Computed values

compound & space group & system & functional & remark & result \\
\hline
La$_{4}$C$_{9}$ & I-43d, No. 220 & - & a learned potential, on a structure that the potential relaxed and DFT didn't & - & volume by a learned potential, on a structure that it relaxed and DFT didn't 15.35 Å³ per atom; formation energy by a learned potential, on a structure that it relaxed and DFT didn't -0.217 eV per atom; energy above rivals by a learned potential, on a structure that it relaxed and DFT didn't 67 meV per atom \\
SnIn$_{10}$CdTe$_{12}$Se$_{6}$ & P1, No. 1 & - & r2SCAN+rVV10 & - & volume 33.2 Å³ per atom \\
Ta$_{2}$AlGd$_{2}$RbO$_{10}$ & C2/c, No. 15 & - & r2SCAN+rVV10 & - & volume 13.1 Å³ per atom \\
Ti14Nb5O4N17 & P3m1 & - & r²SCAN & - & formation energy -1.95 eV per atom \\
Ca3La2Ni7 & R3m & - & r2SCAN+rVV10 & - & density 5.01 g/cm³; energy above competing phases 37 meV/atom; cohesive energy 4.28 eV/atom; states at Fermi level 0.63 per eV per atom \\
AlLaSrBaO$_{5}$ & Pnma, No. 62 & - & HSE & - & formation energy -3.07 eV per atom \\
(101) Be$_{12}$Co surface & I4/mmm, No. 139 & no spin & r²SCAN & - & surface energy 2.13 J/m² \\
Be$_{2}$ZnS$_{3}$ & Imm2, No. 44 & - & HSE & - & complexity factor of the holes in HSE06 2.2; hole mass in HSE06, in the lightest direction 0.28 mₑ; hole mass in HSE06, in the heaviest direction 6.44 mₑ; least vertical distance from the holes' band to the next, near its edge, in HSE06 0.14 eV; assured complexity factor of the holes in HSE06 2.2; assured density-of-states mass of the holes in HSE06 1.02 mₑ \\
Tl$_{2}$NaSbTe$_{3}$ & P2$_{1}$3, No. 198 & - & HSE & - & calculated band gap 1.09 eV \\
Re$_{4}$Ca$_{4}$TlNaK$_{2}$O$_{20}$ & Pmma, No. 51 & - & r²SCAN & - & density 4.42 g/cm³; energy above competing phases 22 meV/atom; cohesive energy 5.40 eV/atom \\
SnLu$_{2}$S$_{4}$ & Fd-3m, No. 227 & - & r2SCAN+rVV10 & - & net magnetic moment 0.00 μB per atom \\
ordered Sn$_{0.75}$Ge$_{0.25}$WO$_{4}$ & R3, No. 146 & - & r2SCANh & - & formation energy -1.94 eV per atom \\
NiLa$_{2}$BaO$_{5}$ & I4/mcm, No. 140 & - & r²SCAN & - & shear modulus 46 GPa; Young's modulus 123 GPa \\
WO$_{2}$ & P4$_{2}$/mnm, No. 136 & - & r2SCAN+U & - & shear modulus 99 GPa; Young's modulus 264 GPa \\
(105) Al$_{2}$Cu$_{2}$Ca$_{3}$O$_{5}$S$_{2}$ surface & I4/mmm, No. 139 & - & r²SCAN & - & surface energy 0.96 J/m² \\
NbPt2 & Immm & (010) surface & r²SCAN & - & work function 5.22 eV \\
(001) double perovskite MoCaSr$_{2}$O$_{6}$ surface & - & - & r2SCAN+rVV10 & - & surface energy 1.19 J/m² \\
Sn$_{3}$SiO$_{5}$ & Cc, No. 9 & - & r²SCAN & - & net magnetic moment 0.00 μB per atom \\
Bi$_{3}$LuO$_{6}$ & P-1, No. 2 & - & r2SCAN+U & - & volume 17.3 Å³ per atom \\
ZrMgBr$_{3}$ & C2/m, No. 12 & - & r²SCAN & - & shear modulus 7 GPa; Young's modulus 18 GPa \\
Pb3CdRu4O14 & R-3m & neutral O vacancy & r²SCAN & - & change of the net moment by a vacancy 0.16 μB \\
(30-2) SnZnLi$_{2}$Se$_{2}$S$_{2}$ surface & P2$_{1}$, No. 4 & - & r²SCAN & - & surface energy 0.35 J/m² \\
MgAcLiN$_{2}$ & P2/m, No. 10 & - & DD-r2SCANH with spin-orbit coupling & - & calculated band gap 2.61 eV \\
(010) fergusonite NbYO$_{4}$ surface & - & - & r²SCAN & - & surface energy 0.80 J/m² \\
Hf$_{2}$Lu$_{3}$N$_{4}$ & R-3m, No. 166 & - & r²SCAN & - & formation energy -1.76 eV per atom \\
pyrochlore Zr$_{2}$Y$_{2}$O$_{7}$ & - & - & HSE & - & calculated least direct gap 4.43 eV \\
CaY2HfSe6 & Fdd2 & - & r2SCAN+rVV10 & - & volume 27.3 Å³ per atom \\
HfZnN$_{2}$ & P3m1, No. 156 & - & HSE & - & calculated least direct gap 3.78 eV; calculated band gap with spin-orbit coupling 3.31 eV \\
CoFe$_{4}$Sb$_{4}$ & I4/m, No. 87 & - & r²SCAN & - & net magnetic moment 1.31 μB per atom \\
PtNiO$_{3}$ & P2$_{1}$/c, No. 14 & - & r2SCAN+U & the magnetic order is undecided & largest atomic moment 1.66 μB; magnetisation 0.00 T; lead of parallel spins over the best other order 0.0 meV per magnetic atom \\
TlCu2TaS4 & Ama2 & - & r²SCAN & - & formation energy -0.77 eV per atom \\
ordered NaBa$_{1.5}$Sr$_{1.5}$CaB$_{3}$N$_{6}$ & R-3m, No. 166 & - & an estimate of Ce³⁺'s light (PBEsol ΔSCF and a learned potential's force constants) & - & estimated Stokes shift of Ce³⁺ 0.30 eV; estimated width of each of Ce³⁺'s two emission bands at 300 K 232 meV \\